Simulation summary

Compound & Space group & System & Theory & Result & observed \\
\hline
CrMnAl$_{24}$ & C2/m & - & DFT (PBE) & lattice parameter a 10.56 Å; b-axis length 7.480 Å; length of lattice vector c 10.64 Å; lattice angle β of the conventional cell 90.20 deg & - \\
HfZr$_{3}$O$_{8}$ & Pmmm & pressure: 3 GPa & DFT (PBE) & lattice parameter a 3.592 Å; b-axis length 5.080 Å; length of lattice vector c 7.184 Å; density 7.349 g/cm3; avg. NN distance r$_{NN}$ 2.198 Å; shortest bond length from O to its first coordination sphere 2.197 Å & - \\
Ge3Si & P3m1 & - & DFT (PBEsol) & lattice parameter a 3.965 Å; length of lattice vector c 13.01 Å; density 4.612 g/cm3; avg. NN distance r$_{NN}$ 2.423 Å & - \\
Al$_{2}$AsSb & P3m1 & - & DFT (PBE) & lattice parameter a 4.219 Å; length of lattice vector c 6.955 Å; density 3.883 g/cm3; avg. NN distance r$_{NN}$ 2.545 Å; shortest bond length from Al to its first coordination sphere 2.496 Å; distance from Al to its farthest first-shell neighbor 2.696 Å & - \\
BaSrCuO$_{3}$ & Imm2 & - & DFT (PBEsol) & lattice parameter a 3.661 Å; b-axis length 4.028 Å; length of lattice vector c 12.74 Å; density 5.946 g/cm3; avg. NN distance r$_{NN}$ 2.150 Å & - \\
tetragonal Ta & P4$_{2}$/mnm & (001) biaxial strain, ε = +0.5% & DFT (PBE) & lattice parameter a 10.30 Å; length of lattice vector c 5.311 Å; density 16.01 g/cm3; avg. NN distance r$_{NN}$ 2.740 Å; shortest bond length from Ta to its first coordination sphere 2.650 Å; distance from Ta to its farthest first-shell neighbor 3.384 Å & unstrained Ta (tetragonal beta-uranium type, P42/mnm): a = 10.194, c = 5.313 Å (X-ray diffraction); unstrained Ta (β, P42/mnm): density 16.326 g/cm³ \\
ZrCr$_{4}$P$_{2}$ & P4$_{2}$/mnm & - & DFT (PBE) & lattice parameter a 6.890 Å; length of lattice vector c 3.814 Å & - \\
Sr$_{3}$ZrTi$_{2}$O$_{9}$ & P4/mmm & (001) biaxial strain, ε = -3% & DFT (PBE) & lattice parameter a 3.918 Å; length of lattice vector c 12.23 Å; density 5.251 g/cm3; avg. NN distance r$_{NN}$ 2.123 Å; shortest bond length from O to its first coordination sphere 1.959 Å; distance from O to its farthest first-shell neighbor 2.165 Å & - \\
hexagonal WN & P-6m2 & (0001) biaxial strain, ε = -3% & DFT (PBEsol) & lattice parameter a 2.762 Å; length of lattice vector c 2.946 Å; density 16.88 g/cm3; avg. NN distance r$_{NN}$ 2.171 Å; shortest bond length from N to its first coordination sphere 2.171 Å; distance from N to its farthest first-shell neighbor 2.171 Å & unstrained WN (delta, hexagonal, P-6m2): a = 2.893, c = 2.826 Å; unstrained WN (hexagonal, P-6m2): density 15940 kg/m³ \\
HfSiC$_{2}$ & P6$_{3}$mc & [11-20] axis strained uniaxially by +1.5% & DFT (PBEsol) & lattice parameter a 3.350 Å; length of lattice vector c 10.66 Å; density 7.332 g/cm3; avg. NN distance r$_{NN}$ 1.943 Å; shortest bond length from Si to its first coordination sphere 1.851 Å; distance from Si to its farthest first-shell neighbor 2.017 Å & - \\
Nb2Co3Ag & R-3m & - & DFT (PBE) & lattice parameter a 4.855 Å; length of lattice vector c 12.59 Å; density 9.119 g/cm3; avg. NN distance r$_{NN}$ 2.577 Å & - \\
Al$_{2}$NP & P-6m2 & - & rev-vdW-DF2 & lattice parameter a 3.615 Å; length of lattice vector c 7.173 Å; density 2.024 g/cm3; avg. NN distance r$_{NN}$ 2.087 Å & - \\
GaVCGe & R3m & - & DFT (PBE) & lattice parameter a 3.207 Å; length of lattice vector c 21.02 Å; density 5.462 g/cm3; avg. NN distance r$_{NN}$ 2.109 Å & - \\
In2GaAl2P5 & R3m & - & DFT (r2SCAN) & lattice parameter a 3.988 Å; length of lattice vector c 48.97 Å; density 3.753 g/cm3; avg. NN distance r$_{NN}$ 2.398 Å; shortest bond length from Al to its first coordination sphere 2.356 Å; distance from Al to its farthest first-shell neighbor 2.415 Å & - \\
BaNi2P2O8 & R-3 & - & DFT (PBEsol) & lattice parameter a 4.768 Å; length of lattice vector c 23.24 Å; density 4.842 g/cm3; avg. NN distance r$_{NN}$ 1.724 Å & a = 4.81, c = 23.22 Å (4.2 K) \\
MnTa$_{2}$O$_{7}$ & Cm & - & PBE+U & lattice parameter a 20.21 Å; b-axis length 3.871 Å; length of lattice vector c 11.89 Å; lattice angle β of the conventional cell 120.4 deg & - \\
Hf$_{2}$VPtSi$_{4}$ & Pm & - & DFT (r2SCAN) & lattice parameter a 5.084 Å; b-axis length 3.602 Å; length of lattice vector c 6.976 Å; density 9.318 g/cm3; avg. NN distance r$_{NN}$ 2.488 Å; lattice angle β of the conventional cell 93.65 deg & - \\
BaB$_{6}$ & Pm-3m & (111) biaxial strain, ε = +1.5% & DFT (PBEsol) & lattice parameter a 4.279 Å; density 4.288 g/cm3; avg. NN distance r$_{NN}$ 1.948 Å; shortest bond length from B to its first coordination sphere 1.756 Å; distance from B to its farthest first-shell neighbor 1.789 Å; lattice strain Δd/d$_{0}$ of the (111) planes -0.760 % & unstrained BaB6 (cP7, Pm-3m): a = 4.27 Å; unstrained BaB6 (cubic, Pm-3m): density 4.36 g/cm³ (289 K) \\
Te-I & - & [1-100] axis strained uniaxially by -1.2% & DFT (PBEsol) & lattice parameter a 4.262 Å; length of lattice vector c 5.971 Å; density 6.719 g/cm3; avg. NN distance r$_{NN}$ 2.905 Å; shortest bond length from Te to its first coordination sphere 2.905 Å; distance from Te to its farthest first-shell neighbor 2.908 Å & unstrained Te (hexagonal (trigonal symmetry), P3121): density 6.24 g/cm³ (298 K); unstrained Te (hexagonal, P3121): a = 4.45, c = 5.92 Å \\
CuZnS$_{2}$ & P-4m2 & - & DFT (PBE) & lattice parameter a 3.733 Å; length of lattice vector c 5.445 Å; density 4.225 g/cm3; avg. NN distance r$_{NN}$ 2.297 Å; shortest bond length from Cu to its first coordination sphere 2.284 Å; distance from Cu to its farthest first-shell neighbor 2.284 Å & - \\
Pb$_{2}$GeSiO$_{8}$ & Cmm2 & (010) biaxial strain, ε = +1.5% & DFT (PBEsol) & lattice parameter a 6.631 Å; b-axis length 6.522 Å; length of lattice vector c 6.338 Å; density 7.792 g/cm3; avg. NN distance r$_{NN}$ 1.905 Å; shortest bond length from Ge to its first coordination sphere 1.908 Å & - \\
La$_{2}$FeGa$_{8}$ & P4/mmm & - & DFT (PBE) & lattice parameter a 4.387 Å; length of lattice vector c 11.65 Å & - \\
IrCo$_{2}$Al$_{6}$ & P4/mmm & pressure: 4 GPa & DFT (PBE) & lattice parameter a 4.131 Å; length of lattice vector c 8.066 Å; density 5.694 g/cm3; avg. NN distance r$_{NN}$ 2.451 Å; Ir-site bond length averaged over the 10 nearest neighbours 2.554 Å & - \\
CdSnO$_{3}$ & R32 & (11-20) biaxial strain, ε = -3% & DFT (PBE) & lattice parameter a 5.546 Å; length of lattice vector c 14.14 Å; density 7.175 g/cm3; avg. NN distance r$_{NN}$ 2.102 Å; shortest bond length from Cd to its first coordination sphere 2.184 Å; distance from Cd to its farthest first-shell neighbor 2.215 Å & unstrained CdSnO3 (perovskite type, Pnma): density 7.615 g/cm³ (X-ray cell volume) \\